Computed values

monoclinic SSe3TeZn5 (Cm), -1% biaxial strain parallel to (001) / GGA-PBEsol / lowest optical phonon at the zone centre (negative if imaginary): 46.62 cm⁻¹
monoclinic CdGa3In2Sr2Zn2 (C2) / r²SCAN / energy of formation: -0.39 eV per atom
LaPdNiZn (R3m) / HSE12s / lowest optical phonon at the zone centre (negative if imaginary): 79.68 cm⁻¹
cuprite Cu2O, external pressure of 2 GPa / rigid-ion Morse (force field) / volume: 12.8 Å³ per atom [lab value: Cu2O (Pn-3m) at ambient pressure: volume 12.97 Å³/atom (diffraction)]
orthorhombic CuRuY (Imma) / GGA-PBEsol / elastic Debye temperature: 323.1 K
trigonal CdS3Se3Zn5 (P3m1) / r²SCAN / energy of formation: -0.88 eV per atom
trigonal C3Si2Ti (P3m1), external pressure of 10 GPa / PBEsol on HSE06 bands+SOC (remark: doubtful) / hole mobility at 300 K (in the basal plane): 143.6 cm²/(V s)
tetragonal AsCd4Cl2Sb (I-4) / r²SCAN (remark: doubtful) / hole mass (harmonic mean over directions): 1.413 m_e
Mg3ZnO4 (P4/nmm), -0.75% biaxial strain in the (001) plane / DD-RSH-CAM / calculated smallest direct gap: 7.021 eV
hexagonal C3MoTiW (P-6) / PET-OMat-S (machine-learned potential) / volume: 10.5 Å³ per atom
tetragonal Nb2Pt (I4/mcm) / optB88-vdW / density of states within about 0.2 eV of the Fermi level: 1.043 states/eV per atom
rhombohedral GeLiNO (R3m) / DFT-LDA / volume: 10.5 Å³ per atom